First-principles data

At the PET-MAD-S 1.6 (machine-learned potential) level, K2TaNbO6 (space group P4/mmm) (remark: without LO-TO splitting) shows a highest optical phonon frequency at Γ of 730 1/cm.
According to DFT (PBE), 4H-zinc sulphide ((0001) plane strained biaxially by +3.6%, remaining dimensions unchanged) (remark: without LO-TO splitting) has a highest optical phonon frequency at Γ of 305 1/cm. Measurements on unstrained ZnS (F-43m) find a highest zone-centre phonon of 277.5 cm⁻¹ (16 K, Raman scattering).
At the DFT-LDA level, Ga4P3As (space group No. 25) (remark: without LO-TO splitting) shows a highest optical phonon frequency at Γ of 381 1/cm.
At the MACE-MPA-0 (machine-learned potential) level, RePdAs (space group P-62m) (remark: doubtful: it relaxed to a cell whose proportions differ from the given one's by over 8%; without LO-TO splitting) shows a highest optical phonon frequency at Γ of 233 1/cm.
According to LAK, a 2D form of antimony(III) telluride (remark: without LO-TO splitting) has a highest optical phonon frequency at Γ of 167 1/cm.
At the rigid-ion Morse (force field) level, GeTi2O6 (space group C222) (remark: without LO-TO splitting) shows a highest optical phonon frequency at Γ of 1006 1/cm.
According to SevenNet-l3i5 (machine-learned potential), a 2D form of gold monobromide (+1% equibiaxial in-plane strain) (remark: doubtful: it relaxed to a cell whose proportions differ from the given one's by over 8%; without LO-TO splitting) has a highest optical phonon frequency at Γ of 216 1/cm.
According to PET-OMat-S (machine-learned potential), TaNb3P4 (space group No. 12) (remark: without LO-TO splitting) has a highest optical phonon frequency at Γ of 408 1/cm.
At the PET-OMat-S (machine-learned potential) level, Au3Sb2Sn (space group Cmmm) (remark: without LO-TO splitting) shows a highest optical phonon frequency at Γ of 136 1/cm.
At the DFT (PBEsol) level, sulvanite-type Cu3TaSe4 (space group P-43m) (+1.6% uniaxial strain along [111]) (remark: without LO-TO splitting) shows a highest optical phonon frequency at Γ of 279 1/cm.
According to PET-OMat-S (machine-learned potential), Hf2TaNb2C5 (space group No. 12) (remark: without LO-TO splitting) has a highest optical phonon frequency at Γ of 665 1/cm.
According to DFT (PBEsol), thallium arsenic selenide (space group No. 160) (remark: without LO-TO splitting) has a highest optical phonon frequency at Γ of 233 1/cm.
At the PET-OMat-S+D3(BJ) (machine-learned potential) level, lithium metagermanate (space group No. 36) (under biaxial strain of +1% in the (010) plane) (remark: without LO-TO splitting) shows a highest optical phonon frequency at Γ of 770 1/cm.
According to SevenNet-0 (machine-learned potential), MoRhAl (space group No. 47) (remark: without LO-TO splitting) has a highest optical phonon frequency at Γ of 407 1/cm.
According to DFT (PBEsol), β-Mg3As2 (space group P-3m1) (remark: without LO-TO splitting) has a highest optical phonon frequency at Γ of 285 1/cm.
According to DFT (PBE), a sheet of Ti2Se3S3 (remark: without LO-TO splitting) has a highest optical phonon frequency at Γ of 543 1/cm.
At the SevenNet-l3i5+D3(BJ) (machine-learned potential) level, Hf2PtNiGe2 (space group No. 115) (remark: without LO-TO splitting) shows a highest optical phonon frequency at Γ of 245 1/cm.
According to AM05, BaAlSi (space group P-6m2) (-1.5% biaxial strain in the (0001) plane) (remark: without LO-TO splitting) has a highest optical phonon frequency at Γ of 449 1/cm.
According to PBEsol+D3, boron thiophosphate (space group No. 23) (under biaxial strain of +1.2% in the (001) plane) (remark: without LO-TO splitting) has a highest optical phonon frequency at Γ of 735 1/cm.
At the RPBE level, rocksalt indium(III) nitride (space group No. 225) (at the lattice parameters of HfN) (remark: without LO-TO splitting) shows a highest optical phonon frequency at Γ of 356 1/cm. Experimentally, InN (F-43m) has a highest zone-centre phonon of 457 cm⁻¹ (film, Raman scattering).
At the DFT (PBE) level, Ni2AuSn (space group No. 225) (remark: without LO-TO splitting) shows a highest optical phonon frequency at Γ of 184 1/cm.
According to PBE+D3, zinc-blende InSb (space group F-43m) (remark: without LO-TO splitting) has a highest optical phonon frequency at Γ of 170 1/cm. Experimentally, InSb (F-43m) has a highest zone-centre phonon of 179.6 cm⁻¹ (zincblende, 300 K, polarized micro-Raman).
At the CHGNet 0.3.0 (machine-learned potential) level, zinc-blende InAs (space group F-43m) (+2.4% biaxial strain in the (111) plane, other dimensions held) (remark: without LO-TO splitting) shows a highest optical phonon frequency at Γ of 130 1/cm. As measured, unstrained InAs (F-43m) has a highest zone-centre phonon of 216.3 cm⁻¹ (Raman line scan).
At the vdW-DF-cx level, NaNbSe2 (space group No. 194) (under biaxial strain of +2.4% in the (0001) plane) (remark: without LO-TO splitting) shows a highest optical phonon frequency at Γ of 301 1/cm.
At the PET-OMat-S (machine-learned potential) level, scandium arsenide (space group No. 225) (at the lattice parameters of ScP) (remark: without LO-TO splitting) shows a highest optical phonon frequency at Γ of 267 1/cm.
According to MACE-MPA-0 (machine-learned potential), CdZn3O2Te2 (space group No. 115) (remark: without LO-TO splitting) has a highest optical phonon frequency at Γ of 361 1/cm.
According to PET-MAD-S 1.6 (machine-learned potential), GeSi3 (space group No. 156) (remark: without LO-TO splitting) has a highest optical phonon frequency at Γ of 495 1/cm. In experiments on Si0.75Ge0.25 (diamond-type random alloy, Fd-3m), the highest zone-centre phonon is 502 cm⁻¹ (film, 300 K, Raman scattering).
At the DFT (PBEsol) level, zincblende SiGe (remark: without LO-TO splitting) shows a highest optical phonon frequency at Γ of 404 1/cm. Experiment gives Si0.5Ge0.5 (diamond-type random alloy, Fd-3m) a highest zone-centre phonon of 490 cm⁻¹ (film, 300 K, Raman scattering).
According to PET-MAD-S 1.6 (machine-learned potential), CdHgSe2 (space group P3m1) (-4.5% biaxial strain in the (11-20) plane, other dimensions held) (remark: without LO-TO splitting) has a highest optical phonon frequency at Γ of 210 1/cm.
At the Stillinger-Weber (force field) level, Cd2Zn2S3Se (space group No. 156) (under biaxial strain of -1.5% in the (0001) plane) (remark: without LO-TO splitting) shows a highest optical phonon frequency at Γ of 453 1/cm.
At the MACE-MPA-0 (machine-learned potential) level, alpha-germanium monotelluride (at a pressure of 3 GPa) (remark: doubtful; without LO-TO splitting) shows a highest optical phonon frequency at Γ of 41 1/cm. Experiment gives GeTe (rhombohedral, R3m) at ambient pressure a highest zone-centre phonon of 123 cm⁻¹ (A1 mode, Raman).
According to SevenNet-l3i5 (machine-learned potential), Ti2Rh5Ni2Al5 (space group No. 99) (remark: without LO-TO splitting) has a highest optical phonon frequency at Γ of 365 1/cm.